{"compound": "PuS", "space_group": "Pm-3m", "method": "HSE06 hybrid DFT", "mean atomic volume [Å³/atom]": 20.9, "measured": "PuS (Fm-3m): volume = 21.27 Å³/atom (diffraction)"}
{"compound": "orthorhombic Ni2Ru3 intermetallic", "space_group": "Immm, no. 71", "method": "GGA-PBEsol", "remark": "without LO-TO splitting", "highest-frequency Γ mode without LO–TO splitting [1/cm]": 248}
{"compound": "rhombohedral Ga7P2As2Sb3", "space_group": "R3m, no. 160", "method": "MACE-MPA-0 (machine-learned potential)", "lowest optical phonon frequency at Γ (imaginary shown as negative) [1/cm]": 28.24}
{"compound": "trigonal ScInAlN3 (scandium indium aluminum nitride)", "space_group": "P3m1, no. 156", "system": "+2.4% uniaxial deformation along [0001], cell otherwise fixed", "method": "r2SCAN meta-GGA", "theoretical direct gap E_g,dir [eV]": 1.212}
{"compound": "cubic TaW2Ru intermetallic", "space_group": "Fm-3m, no. 225", "system": "using the TaW2Ag cell parameters", "method": "PBEsol+DMFT", "largest screened d-shell local moment in the paramagnetic phase [μ_B]": 0.163, "max. instantaneous d moment [μ_B]": 1.587, "mass enhancement factor": 1.072}
{"compound": "tetragonal NiAuSn4 intermetallic", "space_group": "P4/mmm, no. 123", "system": "using the NiAuIn4 cell parameters", "method": "SCAN", "mean density of states in a window of roughly ±0.2 eV centred on E_F [states/eV per atom]": 0.358}
{"compound": "hexagonal Sc3Ir2Hg3 intermetallic", "space_group": "P-62m, no. 189", "method": "r2SCAN meta-GGA", "elastic stiffness coefficient c33 [GPa]": 173.3, "elastic stiffness coefficient c44 [GPa]": 45.36, "Poisson's ratio (Hill)": 0.328, "speed of sound (longitudinal, polycrystalline) [km/s]": 3.754, "transverse wave speed c_T in a polycrystalline solid [km/s]": 1.898, "elastic-constant Debye temperature T_D [K]": 235.9}
{"compound": "Ag5RhPt2", "space_group": "P3m1", "system": "on the lattice of Fe5RhPt2", "method": "PBEsol+DMFT", "largest screened d-shell local moment in the paramagnetic phase [μ_B]": 0.274, "max. instantaneous d moment [μ_B]": 1.265, "mass enhancement factor": 1.200}